When Ga2 Mn1 S1 Se3 in P1 is calculated with r2SCAN, the splitting between the top valence band and the next same-spin band is 0.11 eV. We ran r2SCAN on Ca5 La1 Pt6 in Cmmm and found that its unscreened free-carrier plasma energy ħω_p is 4.07 eV, its minimum unscreened plasma energy over polarizations is 3.93 eV, its position of the lowest plasmon resonance is 10.67 eV, its quasi-static Q$_{LSPR}$ (−ε$_{1}$/ε$_{2}$) at 633 nm is 0.62, its solar absorptivity of the opaque material is 37 % and its luminous transmittance T$_{lum}$ for a 10 nm thin film is 31 %. We ran r2SCAN on Ag3Ga5 in Imm2 and found that its DOS(E$_{F}$) is 0.31 per eV per atom. When Dy2 Sb1 Te6 Tl3 in C2/m is calculated with r2SCAN+rVV10 shifted to the HSE06 gap, the static refractive index n(0) is 3.56, the electronic contribution to the dielectric constant is 12.7, the optical constant n at 589 nm is 4.70, the optical birefringence (λ → ∞) is 0.054, the 589 nm birefringence is 0.852 and the lowest photon energy with direct absorption coefficient α$_{dir}$ ≥ 1 μm⁻¹ is 1.55 eV. We ran r2SCAN+rVV10 on C$_{4}$H$_{8}$O$_{2}$ in P$\bar{1}$ and found that its effective mass of holes at 2° to the a-axis is 2.1 mₑ and its hole effective mass at 3° from the c axis is 8.1 mₑ. When F1 O5 Pb1 Se1 V1 in Pbca is calculated with r2SCAN, the formation energy is -1.9 eV/atom. When ikaite (CaCO$_{3}$·6H$_{2}$O) is calculated with r2SCAN+rVV10, the formation energy is -1.4 eV/atom. When Al3 Ge1 Ir1 Si1 Y3 in P$\bar{6}$ is calculated with r2SCAN, the unscreened free-carrier plasma energy ħω_p is 2.83 eV, the minimum unscreened plasma energy over polarizations is 2.62 eV, the position of the lowest plasmon resonance is 15.56 eV, the solar absorptivity of the opaque material is 53 %, the luminous transmittance T$_{lum}$ for a 10 nm thin film is 22 % and the spectral width of the indefinite-permittivity range is 0.00 eV. When Nb2Ni3Ge in P63/mmc is calculated with r2SCAN, the shear modulus of elasticity is 109 GPa, the tensile modulus is 280 GPa, the Poisson's ratio (μ) is 0.28, the theoretical density is 9.04 g/cm3, the hydrostatic bulk modulus is 214 GPa and the A^U is 0.03. When Mn2 Ni1 Te4 in Fd$\bar{3}$m is calculated with r2SCAN, the magnitude of the Ni spin magnetic moment with spin-orbit coupling is 0.83 μ_B, the magnitude of the Mn spin magnetic moment with spin-orbit coupling is 3.92 μ_B and the total spin moment M$_{spin}$ with spin–orbit coupling (SOC) is 6.30 μB per formula unit. We ran r2SCAN on the 99Ru Mössbauer spectrum of Ti4Mn3Ru in Pmmm and found that its Ru isomer shift relative to Ru metal is 0.12 mm/s, its quadrupole coupling eQV_zz at the Ru site is -0.04 mm/s, its ruthenium electric field gradient (V$_{zz}$) is -0.53 ×10²¹ V/m² and its (V$_{xx}$ − V$_{yy}$)/V$_{zz}$ at the Ru site is 0.61. We ran r2SCAN on Ca3(BO3)P in P63/mmc and found that its shear modulus of elasticity is 48.8 GPa, its tensile modulus is 119 GPa, its Poisson's ratio (μ) is 0.22, its theoretical density is 2.66 g/cm3, its hydrostatic bulk modulus is 69.4 GPa and its A^U is 0.38. We ran r2SCAN+rVV10 shifted to the HSE06 gap on Br4 Ce1 Cl2 Cs2 in C2/m and found that its n (λ = 589 nm, E at 43° to c) is 1.91, its refractive index at 589 nm in a direction 41° from the a axis is 1.99 and its refractive index at 589 nm for light polarized along b is 2.02. When Cu1 F6 Pb1 in P$\bar{1}$ is calculated with r2SCAN, the electron effective mass at 5° from c* is 1.4 mₑ, the effective mass of electrons at an angle of 10° to the crystallographic b axis is 1.8 mₑ and the electron effective mass along a direction 18° from [100] is 2.1 mₑ. We ran r2SCAN on Au6 Ga1 Si1 in P$\bar{1}$ and found that its worst-axis resistivity scaling figure of merit ρ$_{0}$ × λ is 14.5 ×10⁻¹⁶ Ω m². When Pd1 Pr1 Sb1 in P6$_{3}$/mmc is calculated with r2SCAN, the CIE L* is 73, the a* (CIELAB colour) is 5, the CIELAB b* is 8 and the chroma (C*$_{ab}$) is 9. When O7 Rh2 Sc2 in Fd$\bar{3}$m is calculated with r2SCAN, the scandium 3d density of states at the Fermi energy per eV per scandium atom is 0.057, the rhodium 4d density of states at the Fermi energy per eV per rhodium atom is 0.86 and the oxygen 2p density of states at the Fermi energy per eV per oxygen atom is 0.13. We ran r2SCAN on lithium dihydrogen phosphate in Pna2$_{1}$ and found that its per-atom electron population of the occupied H(1s) states is 0.4, its DOS-weighted average of E − E$_{VBM}$ over occupied H 1s states is -7.42 eV, its per-atom electron population of the occupied P(3p) states is 1.1, its DOS-weighted average of E − E$_{VBM}$ over occupied P 3p states is -5.04 eV, its per-atom electron population of the occupied O(2p) states is 5.1 and its DOS-weighted average of E − E$_{VBM}$ over occupied O 2p states is -2.75 eV. When Ag1 Cu1 La1 Y1 in P4mm is calculated with r2SCAN, the ħω_p is 4.56 eV, the Fermi-surface rms average of v$_{F}$ is 5.17 ×10⁵ m/s, the product of resistivity and mean free path is 12.8 ×10⁻¹⁶ Ω m², the ħω_p,min is 3.80 eV, the maximum plasma frequency is 4.89 eV and the figure of merit ρλ along the optimal transport axis is 11.2 ×10⁻¹⁶ Ω m². When As2 La1 Pt2 in P4/nmm is calculated with r2SCAN, the per-atom electron population of the occupied As(4s) states is 1.6, the normalized first moment of the occupied As 4s projected density of states about E$_{F}$ is -11.83 eV, the per-atom electron population of the occupied As(4p) states is 3.5 and the normalized first moment of the occupied As 4p projected density of states about E$_{F}$ is -4.52 eV. When Ag1 Au2 Ca1 Ga1 in I$\bar{4}$m2 is calculated with r2SCAN, the calcium 3d density of states at the Fermi energy per eV per calcium atom is 0.30, the silver 4d density of states at the Fermi energy per eV per silver atom is 0.051, the gold 5d density of states at the Fermi energy per eV per gold atom is 0.070, the gallium 4s density of states at the Fermi energy per eV per gallium atom is 0.10 and the gallium 4p density of states at the Fermi energy per eV per gallium atom is 0.58. When Cu1 Ir1 Pd1 Zr1 in Pmmm is calculated with r2SCAN, the density of states at the Fermi level with spin-orbit coupling is 0.20 per eV per atom. We ran r2SCAN on orthorhombic chrome carbide and found that its atomic volume is 9 Å^3/atom. In the lab, it shows a volume of 8.98 Å³/atom (diffraction). We ran r2SCAN on Ga3 K1 Rb1 in I4/mmm and found that its atomic volume is 28 Å^3/atom.